First-principles data

According to PET-MAD-S 1.6 (machine-learned potential), orthorhombic AlGaInSb3 [Imm2] (-1% uniaxial strain along [001]) (remark: without LO-TO splitting) has a highest optical phonon frequency at Γ of 317 cm-1. At the PET-OMAD-S (machine-learned potential) level, orthorhombic N2SnTi [Ima2] (remark: without LO-TO splitting) shows a highest optical phonon frequency at Γ of 779 cm-1. According to PBEsol, delta-TiCu [P4/mmm] (+1.2% uniaxial strain along [100]) (remark: without LO-TO splitting) has a highest optical phonon frequency at Γ of 246 cm-1. According to MACE-MPA-0 (machine-learned potential), Cs4BiVCl12 [P-3m1] (remark: without LO-TO splitting) has a highest optical phonon frequency at Γ of 335 cm-1. According to LDA, Si-III (-1% biaxial strain in the (001) plane) (remark: without LO-TO splitting) has a highest optical phonon frequency at Γ of 483 cm-1. Experimentally, unstrained Si (diamond, Fd-3m) has a highest zone-centre phonon of 15.56 THz (Raman spectroscopy). According to PET-OMat-S (machine-learned potential), wurtzite CdTe [P63mc] (+2% biaxial strain in the (0001) plane) (remark: without LO-TO splitting) has a highest optical phonon frequency at Γ of 132 cm-1. When unstrained CdTe (F-43m) is measured, the highest zone-centre phonon is 141 cm⁻¹ (Raman scattering). According to rev-vdW-DF2, BN [P-6m2] (-0.5% uniaxial strain along [11-20]) (remark: without LO-TO splitting) has a highest optical phonon frequency at Γ of 1359 cm-1. Experiment gives unstrained BN (hexagonal, P63/mmc) a highest zone-centre phonon of 1370 cm⁻¹ (Lorentz oscillator parameters from literature infrared data). According to PBEsol, CO2 [P43212] (remark: without LO-TO splitting) has a highest optical phonon frequency at Γ of 1242 cm-1. When CO2 (alpha-CO2 (cubic), Pa-3) is measured, the highest zone-centre phonon is 2344 cm⁻¹ (film, 65 K, infrared transmission spectroscopy). At the PET-OMAD-S (machine-learned potential) level, trigonal Hg3S2Te [P3m1] (remark: without LO-TO splitting) shows a highest optical phonon frequency at Γ of 272 cm-1. At the PBE level, tetragonal FH2Sc [P4/mmm] (on the lattice of InH2F) (remark: without LO-TO splitting) shows a highest optical phonon frequency at Γ of 1616 cm-1. At the PBE level, cubic Al2MoNi [Fm-3m] (remark: without LO-TO splitting) shows a highest optical phonon frequency at Γ of 315 cm-1. At the PBEsol level, orthorhombic In2PSb [C222] (remark: without LO-TO splitting) shows a highest optical phonon frequency at Γ of 215 cm-1. According to SevenNet-0 (machine-learned potential), tetragonal CFeMn2Sn [P4/mmm] (remark: without LO-TO splitting) has a highest optical phonon frequency at Γ of 476 cm-1. At the r2SCAN level, γ-CMo (remark: without LO-TO splitting) shows a highest optical phonon frequency at Γ of 597 cm-1. At the SevenNet-0 (machine-learned potential) level, orthorhombic BiLi2NbO6 [Amm2] (remark: without LO-TO splitting) shows a highest optical phonon frequency at Γ of 842 cm-1. At the PET-OMat-S (machine-learned potential) level, orthorhombic AlAs2CaCu [Pmmm] (remark: without LO-TO splitting) shows a highest optical phonon frequency at Γ of 228 cm-1. At the PET-OMat-S (machine-learned potential) level, hexagonal BCW [P-6m2] (remark: without LO-TO splitting) shows a highest optical phonon frequency at Γ of 1122 cm-1. According to r2SCAN, B2 HfOs (remark: without LO-TO splitting) has a highest optical phonon frequency at Γ of 154 cm-1. According to PBEsol, CuAlTe2 [P3m1] (remark: without LO-TO splitting) has a highest optical phonon frequency at Γ of 347 cm-1. At the PET-MAD-S 1.6 (machine-learned potential) level, rhombohedral AsBInP [R3m] (remark: without LO-TO splitting) shows a highest optical phonon frequency at Γ of 647 cm-1. According to PBE, wurtzite CdS [P6_3mc] (+1% biaxial strain in the (0001) plane) (remark: without LO-TO splitting) has a highest optical phonon frequency at Γ of 281 cm-1. When CdS (F-43m) is measured, the highest zone-centre phonon is 246 cm⁻¹ (film, 4.1 nm, 100 K, in situ resonant Raman). At the PET-OMat-S (machine-learned potential) level, monoclinic GeNi4Si3 [Pm] (remark: without LO-TO splitting) shows a highest optical phonon frequency at Γ of 392 cm-1. At the PBE+D3(BJ) level, cubic Cu2O [Pn-3m] (remark: without LO-TO splitting) shows a highest optical phonon frequency at Γ of 644 cm-1. Measurements on it find a highest zone-centre phonon of 605 cm⁻¹ (cuprite, single crystal, infrared reflectance with Kramers-Kronig transformation). According to PBE, cubic Ge2Si [Fm-3m] (remark: without LO-TO splitting) has a highest optical phonon frequency at Γ of 215 cm-1.